Measurements on TeO2 (amorphous) at ambient pressure find an optical gap of 3.79 eV (UV optical absorption). TeO2 (space group C2, monoclinic) (at 3 GPa) was studied in DD-r2SCANH, where its calculated band gap Eg equals 4.32 eV.
NbHfAl (space group Imma, orthorhombic) was studied in PET-OMat-S (machine-learned potential) (remark: doubtful: it relaxed to a cell whose proportions differ from the given one's by over 8%), where its ΔHf equals 0.05 eV atom⁻¹.
Within LDA, ordered Sr0.5Ca0.5Cl2 (space group P4/mmm, tetragonal) (1 + 1 superlattice) (remark: doubtful) is found to have a direction-averaged hole mass mh (harmonic mean) of 0.932 m_0.
Experimentally, CdGa2Te4 (I-4) has a highest zone-centre phonon of 234 cm⁻¹ (Raman scattering). CdGa2Te4 (space group R-3m, rhombohedral) was studied in rVV10 (remark: without LO-TO splitting), where its maximum zone-center phonon frequency (no LO-TO splitting) equals 222 1/cm.